Calculated properties

Within PW91, the yttrium indium aluminum nitride Y3In2Al3N8 (Cm) (-2.4% biaxial strain in the (001) plane, other dimensions held) is found to have a calculated Eg of 1.14 eV.
bcc Cs (+3% biaxial strain in the (111) plane) was studied in LDA, where its calculated Eg equals 0.00 eV. Measurements on unstrained Cs (bcc, Im-3m) find a band gap of 0 eV (a metal, no gap).
Within PBE0@PBE, BiAsN2F2 (C2/c) (+4.5% shear strain between [001] and [010]) is found to have a calculated Eg of 3.81 eV.
Within AM05, TiSi (Cmmm) (-0.8% biaxial strain in the (010) plane) is found to have a calculated Eg of 0.00 eV. Experiment gives unstrained TiSi (Pnma) a band gap of 0 eV (metallic, no gap).
Within HSE03, InSbSe2Te (R3m) (on the lattice of BiSbSe2Te) is found to have a calculated Eg of 0.68 eV.
the magnesium bismuth titanium oxide MgBi2TiO6 (R-3) was studied in HSE06, where its calculated Eg equals 3.68 eV.
Within r2SCAN+D3(BJ), the cadmium antimonide CdSb2 (Pna21) is found to have a calculated Eg of 0.97 eV.
ordered W0.75Mo0.25Se2 (Pmm2) (+1.5% biaxial strain in the (010) plane, other dimensions held) was studied in r2SCAN+rVV10, where its calculated Eg equals 0.90 eV.
ordered Ga0.25Al0.75N (Pmm2) was studied in HSE06, where its calculated Eg equals 4.44 eV. As measured, Ga0.25Al0.75N (alloy, wurtzite, P63mc) has a band gap of 5.25 eV (film, 300 K, deep-UV photoluminescence).
Pb3HfZr2Se9 (P3m1) (at 4 GPa) was studied in B3LYP, where its calculated Eg equals 1.18 eV.
the gold tin antimonide Au4SnSb (R3) (at 2 GPa) was studied in PBE, where its calculated Eg equals 0.00 eV.
Within PBEsol, PbCdS2 (P4/mmm) (at 6 GPa) is found to have a calculated Eg of 0.00 eV.
rhombohedral LaGaO3 was studied in HSE06, where its calculated Eg equals 5.06 eV. Experiment gives LaGaO3 (Pnma) a band gap of 4.4 eV.
Within revPBE, intermetallic NiCuAl2 (P4/mmm) (+1% biaxial strain in the (001) plane) is found to have a calculated Eg of 0.00 eV.
An atomically thin sheet of neodymium lanthanum bromide NdLaBr4 (+6% biaxial strain in its plane) was studied in HSE06, where its calculated Eg equals 0.00 eV.
the titanium niobium germanide TiNbGe2 (Cmmm) (at 10 GPa) was studied in LAK, where its calculated Eg equals 0.00 eV.